Calculated properties

HISS run on Zn3Ta2O8 (C2/c), Ge substituting for Zn (site 1 of 2), 1 in 6 finished: calculated max. energy gap near E_F = 4.268 eV, calculated ε(lowest unoccupied) − ε(highest occupied) = 4.268 eV [experiment: undoped Zn3Ta2O8 (C2/c): band gap = 4.5 eV (powder, UV-Vis diffuse reflectance)]
HSE06 run on Mg3N2 (Ia-3), Cr substituting for Mg, 1 in 24 finished: calculated max. energy gap near E_F = 1.379 eV, calculated ε(lowest unoccupied) − ε(highest occupied) = 1.379 eV, net spin magnetic moment per cell = 4 μ_B, maximum spin magnetic moment on a single atom = 3.059 μ_B [experiment: undoped Mg3N2 (Ia-3): band gap = 2.8 eV]
HSE06 run on thortveitite-type scandium pyrogermanate, Pb_Sc, 25% Pb substitution (remark: doubtful: a hybrid seldom loses a moment, so this one has probably kept a false state from its start) finished: calculated max. energy gap near E_F = 3.700 eV, calculated ε(lowest unoccupied) − ε(highest occupied) = 0.000 eV, net spin magnetic moment per cell = 0.000 μ_B, maximum spin magnetic moment on a single atom = 0.000 μ_B
r²SCAN run on Al₅GaN₅P (Cm), O_N (site 2 of 5), on 1 of 15 sublattice sites finished: calculated max. energy gap near E_F = 0.437 eV, calculated ε(lowest unoccupied) − ε(highest occupied) = 0.000 eV
SOGGA11 run on ordered In₀.₇₅Ga₀.₂₅Se (R3m) finished: calculated max. energy gap near E_F = 0.953 eV, calculated ε(lowest unoccupied) − ε(highest occupied) = 0.953 eV
HSE06 run on PtCs₂P₂ (C2/c) finished: calculated max. energy gap near E_F = 1.458 eV, calculated ε(lowest unoccupied) − ε(highest occupied) = 1.458 eV
HSE06 run on Zn₅MgO₆ (P-4m2), V_Mg⁰, calculated in a cell of 48 atoms finished: calculated max. energy gap near E_F = 1.252 eV, calculated ε(lowest unoccupied) − ε(highest occupied) = 0.859 eV, net spin magnetic moment per cell = 2 μ_B, maximum spin magnetic moment on a single atom = 0.455 μ_B
r²SCANh run on Tl2GeF6 (Fm-3m), O substituting for F, 1 in 24 (remark: doubtful: the cell's symmetry or starting geometry may have kept it from a lower structure) finished: calculated max. energy gap near E_F = 3.540 eV
PBEsol run on BiTlLiCs (R3m), V_Li⁰, calculated in a cell of 32 atoms finished: calculated max. energy gap near E_F = 0.276 eV, calculated ε(lowest unoccupied) − ε(highest occupied) = 0.000 eV
optB88-vdW run on Mg2SiTe4 (I-42m), Ga substituting for Si, 1 in 8 finished: calculated max. energy gap near E_F = 1.765 eV, calculated ε(lowest unoccupied) − ε(highest occupied) = 0.000 eV
r²SCAN run on Cd₃Mg₃S₂Se₄ (P3m1), Hg_Cd (next to 3 S and 1 Se), on 1 of 12 sublattice sites finished: calculated max. energy gap near E_F = 1.425 eV, calculated ε(lowest unoccupied) − ε(highest occupied) = 1.425 eV
TM run on pyrochlore lanthanum stannate, Br_O (next to 4 La), on 1 of 28 sublattice sites finished: calculated max. energy gap near E_F = 2.578 eV, calculated ε(lowest unoccupied) − ε(highest occupied) = 0.000 eV [experiment: undoped La2Sn2O7 (cubic, Fd-3m): optical gap = 3.93 eV (hydrothermal powder, 13 nm crystallites, from absorption edge, UV-vis diffuse reflectance)]
optB88-vdW+U run on karrooite (magnesium dititanate) (Cmcm) finished: calculated max. energy gap near E_F = 3.297 eV, calculated ε(lowest unoccupied) − ε(highest occupied) = 3.297 eV [experiment: band gap = 3.4 eV (pseudobrookite)]
HSE06 run on Zn₃CdMg₂S₆ (Cm), Cd_Mg⁰ (site 2 of 2), calculated in a cell of 24 atoms finished: calculated max. energy gap near E_F = 3.151 eV, calculated ε(lowest unoccupied) − ε(highest occupied) = 3.151 eV
AM05 run on ordered In₀.₈Ga₀.₂P₀.₂Sb₀.₈ (Cm), Sb_In⁰ (site 1 of 4), calculated in a cell of 30 atoms finished: calculated max. energy gap near E_F = 0.286 eV, calculated ε(lowest unoccupied) − ε(highest occupied) = 0.286 eV
SOGGA run on MgCd3S2Se2 (Fmm2), As substituting for S, 1 in 8 finished: calculated max. energy gap near E_F = 0.656 eV, calculated ε(lowest unoccupied) − ε(highest occupied) = 0.000 eV
HISS run on B3Si (Imma) finished: calculated max. energy gap near E_F = 2.518 eV, calculated ε(lowest unoccupied) − ε(highest occupied) = 2.518 eV [experiment: band gap = 2.0 eV (diffuse reflectance)]
r²SCAN run on Sr₂H₂BrI (P4mm), Te_I, on 1 of 8 sublattice sites finished: calculated max. energy gap near E_F = 3.008 eV, calculated ε(lowest unoccupied) − ε(highest occupied) = 0.734 eV
RS-DDH run on In₂TlRbCl₄ (P2/m), Cs_Rb, on 1 of 4 sublattice sites finished: calculated max. energy gap near E_F = 3.812 eV, calculated ε(lowest unoccupied) − ε(highest occupied) = 3.812 eV
WC run on MgLiH₃ (R-3), Zn_Li, on 1 of 8 sublattice sites finished: calculated max. energy gap near E_F = 2.624 eV, calculated ε(lowest unoccupied) − ε(highest occupied) = 0.000 eV
PBEsol run on SnZrSe₄, 2D sheet finished: calculated max. energy gap near E_F = 0.473 eV, calculated ε(lowest unoccupied) − ε(highest occupied) = 0.473 eV
rev-vdW-DF2 run on ordered Ga₀.₇₅Al₀.₂₅P₀.₅Sb₀.₅ (C2) finished: calculated max. energy gap near E_F = 0.858 eV, calculated ε(lowest unoccupied) − ε(highest occupied) = 0.858 eV
HSE06 run on SnMg₆O₈ (Fm-3m), Cu_Mg, on 1 of 24 sublattice sites finished: calculated max. energy gap near E_F = 3.456 eV, calculated ε(lowest unoccupied) − ε(highest occupied) = 3.456 eV, net spin magnetic moment per cell = 1 μ_B, maximum spin magnetic moment on a single atom = 0.776 μ_B
HSE06 run on YSc6GaN8 (Pmm2) finished: calculated max. energy gap near E_F = 1.199 eV, calculated ε(lowest unoccupied) − ε(highest occupied) = 1.199 eV
DD-r²SCANH run on HfLa₂CaO₆ (P2₁/c), Ag_Ca, on 1 of 4 sublattice sites finished: calculated max. energy gap near E_F = 3.600 eV, calculated ε(lowest unoccupied) − ε(highest occupied) = 2.390 eV, net spin magnetic moment per cell = 1 μ_B, maximum spin magnetic moment on a single atom = 0.535 μ_B
HSE06 run on silica (SiO₂) (P6₃22), Pd_Si, on 1 of 12 sublattice sites finished: calculated max. energy gap near E_F = 4.062 eV, calculated ε(lowest unoccupied) − ε(highest occupied) = 1.334 eV, net spin magnetic moment per cell = 2 μ_B, maximum spin magnetic moment on a single atom = 1.071 μ_B [experiment: undoped SiO2 (phase not stated): band gap = 9.0 eV (indirect)]
HSE06 run on Ga₂CaAs₂ (P6₃/mmc) finished: calculated max. energy gap near E_F = 0.466 eV, calculated ε(lowest unoccupied) − ε(highest occupied) = 0.466 eV
HSE06 run on chalcopyrite zinc germanium phosphide, W_Ge, on 1 of 10 sublattice sites (remark: doubtful) finished: calculated max. energy gap near E_F = 0.831 eV [experiment: undoped ZnGeP2 (chalcopyrite, I-42d): band gap = 2.2 eV (0 K, direct)]
PBEsol run on pyrochlore Pt₂Tl₂O₇ finished: calculated max. energy gap near E_F = 0.775 eV, calculated ε(lowest unoccupied) − ε(highest occupied) = 0.775 eV
HSE06 run on scandium(III) selenide (Sc₂Se₃) (C2/c), V_Sc⁰ (site 1 of 2), calculated in a cell of 30 atoms finished: calculated max. energy gap near E_F = 1.445 eV, calculated ε(lowest unoccupied) − ε(highest occupied) = 0.000 eV [experiment: undoped Sc2Se3 (Fddd): band gap = 2.13 eV]
HSE06 run on ordered AlP₀.₂Sb₀.₈ (R3m), Zn_Al (site 1 of 5), on 1 of 20 sublattice sites finished: calculated max. energy gap near E_F = 1.282 eV, calculated ε(lowest unoccupied) − ε(highest occupied) = 0.000 eV
HSE06 run on PtZnLa₂O₆ (R-3) finished: calculated max. energy gap near E_F = 3.454 eV, calculated ε(lowest unoccupied) − ε(highest occupied) = 3.454 eV